Computed values

compound, symmetry, method, remark, result, experiment
ScMoSi, Pnma, r2SCAN with the coupling to phonons, -, "Sommerfeld coefficient γ in r2SCAN, with any correction for spin-orbit coupling 4.24 mJ/(mol K²)", -
Mg3WN4, Pmn21, r2SCAN meta-GGA, -, volume 13 Å³ per atom, -
NiSeO4, Cmcm, HSE06 hybrid DFT, without scattering by spins, lattice thermal conductivity along a at 300 K by the Boltzmann equation in HSE06 9.44 W/(m K); lattice thermal conductivity along b at 300 K by the Boltzmann equation in HSE06 8.00 W/(m K); lattice thermal conductivity along c at 300 K by the Boltzmann equation in HSE06 6.54 W/(m K); mean lattice thermal conductivity with one isotope of each element at 300 K by the Boltzmann equation in HSE06 8.11 W/(m K); lattice thermal conductivity in its best direction at 300 K by the Boltzmann equation in HSE06 9.44 W/(m K), -
Ba3Zn2As4 (barium zinc arsenide), C2/m, r2SCAN+rVV10, -, volume 28 Å³ per atom, "volume = 28.08 Å³/atom (296 K, diffraction)"